First-principles data

Compound & Space group & Case & Functional & Result & measured \\
\hline
GaAlN$_2$ & #156 & +2.4% biaxial strain in the (0001) plane & RPBE & mean atomic volume 12 Å^3/atom & - \\
TaW$_2$N$_3$ & #189 & - & MACE-MPA-0 (machine-learned potential) & mean atomic volume 10 Å^3/atom & - \\
RhCuAl$_2$ & #123 & - & DFT (PBEsol) & N(E) within ~0.2 eV of E$_F$ 0.295 states/eV per atom; average band velocity magnitude at E$_F$ 7.133 10⁵ m/s; arithmetic mean of the Voigt and Reuss shear moduli 72.79 GPa; aggregate Young's modulus Y (VRH) 190.7 GPa; elastic stiffness c11 228.9 GPa; elastic stiffness c12 132.7 GPa & - \\
LiZnN & #216 & at 10 GPa & GW (G0W0@PBEsol) & computed direct band gap 1.977 eV & LiZnN (F-43m) at ambient pressure: band gap 1.91 eV (at an unstated temperature) \\